{"formula": "Zr2Ir2InAl", "sg": "P-6m2", "xc": "AM05", "density of states within about 0.2 eV of the Fermi level [states/eV per atom]": 0.557}
{"formula": "Cu₂USi₂", "sg": "P4/nmm, No. 129", "xc": "r2SCAN", "density of states within about 0.2 eV of the Fermi level [states/eV per atom]": 0.574, "spin polarisation near the Fermi level [%]": 47.94, "largest spin moment on one atom [μB]": 2.190, "experiment": "Cu2USi2 (I4/mmm): ordered moment = 2 μB (for U, neutron powder diffraction)"}
{"formula": "1T-SiTe₂", "sg": "P3̄m1, No. 164", "case": "-1.5% axial strain in the [112̄0] direction", "xc": "HISS", "remark": "doubtful: the k-mesh, or the interpolation on it, may be too coarse", "density of states within about 0.2 eV of the Fermi level [states/eV per atom]": 0.271, "mean Fermi velocity [10⁵ m/s]": 5.577}
{"formula": "BaAlGe", "sg": "P-6m2", "xc": "r2SCAN", "density of states within about 0.2 eV of the Fermi level [states/eV per atom]": 0.468, "mean Fermi velocity [10⁵ m/s]": 5.008}
{"formula": "CoCuRbTe₂", "sg": "I4̄m2, No. 119", "xc": "MS-PBEl", "density of states within about 0.2 eV of the Fermi level [states/eV per atom]": 0.345, "spin polarisation near the Fermi level [%]": -11.13, "largest spin moment on one atom [μB]": 2.253}
{"formula": "InPtTi₆", "sg": "Pm3̄, No. 200", "case": "under 6 GPa", "xc": "optB88-vdW", "density of states within about 0.2 eV of the Fermi level [states/eV per atom]": 1.222}
{"formula": "Tl₂WOF₅", "sg": "I4mm, No. 107", "xc": "PBEsol", "remark": "doubtful: the average over energy may be far from the value at the Fermi level itself, and can even change the other way", "density of states within about 0.2 eV of the Fermi level [states/eV per atom]": 0.608}
{"formula": "Pt7Pd", "sg": "Fm-3m", "case": "at 3 GPa", "xc": "WC", "density of states within about 0.2 eV of the Fermi level [states/eV per atom]": 1.846}
{"formula": "Sr2Ir4InGe3", "sg": "P-4m2", "xc": "r2SCAN", "density of states within about 0.2 eV of the Fermi level [states/eV per atom]": 0.424}
{"formula": "ZrMoWN3", "sg": "Imm2", "xc": "HSE06", "density of states within about 0.2 eV of the Fermi level [states/eV per atom]": 0.346}
{"formula": "Zn₅ZrSc₄", "sg": "P4/mmm, No. 123", "xc": "r2SCAN+D3(BJ)", "density of states within about 0.2 eV of the Fermi level [states/eV per atom]": 0.766}
{"formula": "InCuAg₂", "sg": "P3m1, No. 156", "case": "under 8 GPa", "xc": "r2SCAN", "remark": "doubtful", "density of states within about 0.2 eV of the Fermi level [states/eV per atom]": 0.244, "mean Fermi velocity [10⁵ m/s]": 11.33}
{"formula": "MnZr₂Mg₂", "sg": "I4/mmm, No. 139", "case": "-3% axial strain in the [110] direction", "xc": "LAK", "density of states within about 0.2 eV of the Fermi level [states/eV per atom]": 0.654}
{"formula": "LuWF6", "sg": "Fm-3m", "case": "on the lattice of ScWF6", "xc": "PBEsol", "density of states within about 0.2 eV of the Fermi level [states/eV per atom]": 1.488, "elastic constant C11 [GPa]": 375.7, "elastic constant C12 [GPa]": 30.40, "elastic constant C44 [GPa]": -17.07}
{"formula": "GaBiSe2Te", "sg": "P3m1", "case": "-0.8% biaxial strain in the (0001) plane", "xc": "rev-vdW-DF2", "density of states within about 0.2 eV of the Fermi level [states/eV per atom]": 0.099}
{"formula": "Ni₂Mg₂Si₃", "sg": "C2/m, No. 12", "case": "under 8 GPa", "xc": "GAM", "density of states within about 0.2 eV of the Fermi level [states/eV per atom]": 0.269}
{"formula": "Heusler-type Mn₃Si", "case": "+1% (001) biaxial strain", "xc": "r2SCAN", "density of states within about 0.2 eV of the Fermi level [states/eV per atom]": 0.575, "mean Fermi velocity [10⁵ m/s]": 2.606, "spin polarisation near the Fermi level [%]": 58.71, "largest spin moment on one atom [μB]": 2.886, "experiment": "unstrained Mn3Si (D0_3, Fm-3m): ordered moment = 0.19 μB (for Mn, 4.2 K, B/D sites)"}
{"formula": "CoPdO₂ delafossite", "case": "[11̄00], [0001] shear strain component = +2.4%", "xc": "LDA", "density of states within about 0.2 eV of the Fermi level [states/eV per atom]": 0.211, "mean Fermi velocity [10⁵ m/s]": 4.171}
{"formula": "SrBaGe₄", "sg": "P2/m, No. 10", "case": "at the lattice parameters of BaSrSi₄", "xc": "r2SCAN", "density of states within about 0.2 eV of the Fermi level [states/eV per atom]": 0.085}
{"formula": "Co₄FeRe₅", "sg": "P4/mmm, No. 123", "xc": "LDA", "density of states within about 0.2 eV of the Fermi level [states/eV per atom]": 1.389, "spin polarisation near the Fermi level [%]": 9.23, "largest spin moment on one atom [μB]": 1.629}
{"formula": "rock salt HfC", "xc": "PBEsol", "density of states within about 0.2 eV of the Fermi level [states/eV per atom]": 0.142, "shear modulus (Hill average) [GPa]": 194.5, "Young's modulus (Hill average) [GPa]": 465.0, "elastic constant C11 [GPa]": 553.6, "elastic constant C12 [GPa]": 104.9, "elastic constant C44 [GPa]": 176.8, "experiment": "shear modulus = 179 GPa (ceramic, 298 K, self-bonded sintered compact), Young's modulus = 460 GPa, C11 = 500 GPa (B1 NaCl, 298 K), C12 = 114 GPa (B1 NaCl, 298 K), C44 = 180 GPa"}
{"formula": "Ni₃Pt₂", "sg": "I4/mmm, No. 139", "case": "at the lattice parameters of Pt₂Ag₃", "xc": "HSEsol", "density of states within about 0.2 eV of the Fermi level [states/eV per atom]": 0.445, "spin polarisation near the Fermi level [%]": -42.62, "largest spin moment on one atom [μB]": 1.355}
{"formula": "AlCu₂Hf₂SiAs₂", "sg": "P4̄m2, No. 115", "xc": "HISS", "density of states within about 0.2 eV of the Fermi level [states/eV per atom]": 0.162}
{"formula": "Nb₅C₄N", "sg": "R3̄m, No. 166", "case": "under 10 GPa", "xc": "HSE06", "density of states within about 0.2 eV of the Fermi level [states/eV per atom]": 0.344}
{"formula": "AlNiHf", "sg": "P6̄2m, No. 189", "case": "-3.6% axial strain in the [11̄00] direction", "xc": "LDA", "density of states within about 0.2 eV of the Fermi level [states/eV per atom]": 0.528}
{"formula": "HfPo", "sg": "P6₃/mmc, No. 194", "xc": "LDA+SOC", "density of states within about 0.2 eV of the Fermi level [states/eV per atom]": 0.606, "mean Fermi velocity [10⁵ m/s]": 2.259}
{"formula": "CrSi", "sg": "P2₁/c, No. 14", "case": "-2% axial strain in the [100] direction", "xc": "MGGAC", "density of states within about 0.2 eV of the Fermi level [states/eV per atom]": 0.543}
{"formula": "Zn₄PbTe₅", "sg": "I4/mmm, No. 139", "xc": "AM05", "density of states within about 0.2 eV of the Fermi level [states/eV per atom]": 0.374}
{"formula": "UPS", "sg": "I4/mmm, No. 139", "xc": "PBEsol", "density of states within about 0.2 eV of the Fermi level [states/eV per atom]": 1.517, "spin polarisation near the Fermi level [%]": 61.93, "largest spin moment on one atom [μB]": 1.478, "experiment": "UPS (ZrSiS type, P4/nmm): ordered moment = 1.6 μB (for U)"}
{"formula": "AlInS₂", "sg": "R3̄m, No. 166", "xc": "optB88-vdW", "density of states within about 0.2 eV of the Fermi level [states/eV per atom]": 0.064, "shear modulus (Hill average) [GPa]": 26.60, "Young's modulus (Hill average) [GPa]": 69.08, "elastic constant C11 [GPa]": 106.5, "elastic constant C12 [GPa]": 33.03, "elastic constant C13 [GPa]": 31.14}
{"formula": "Mn4Co3Ni", "sg": "Amm2", "case": "on the lattice of Ti4Co3Ni", "xc": "HSE06", "density of states within about 0.2 eV of the Fermi level [states/eV per atom]": 0.163, "spin polarisation near the Fermi level [%]": 31.06, "largest spin moment on one atom [μB]": 3.889}
{"formula": "CoPd2", "sg": "Cmcm", "xc": "PBEsol", "density of states within about 0.2 eV of the Fermi level [states/eV per atom]": 1.101, "spin polarisation near the Fermi level [%]": -70.58, "shear modulus (Hill average) [GPa]": 84.89, "Young's modulus (Hill average) [GPa]": 224.1, "largest spin moment on one atom [μB]": 2.037, "Poisson's ratio (Hill average)": 0.320}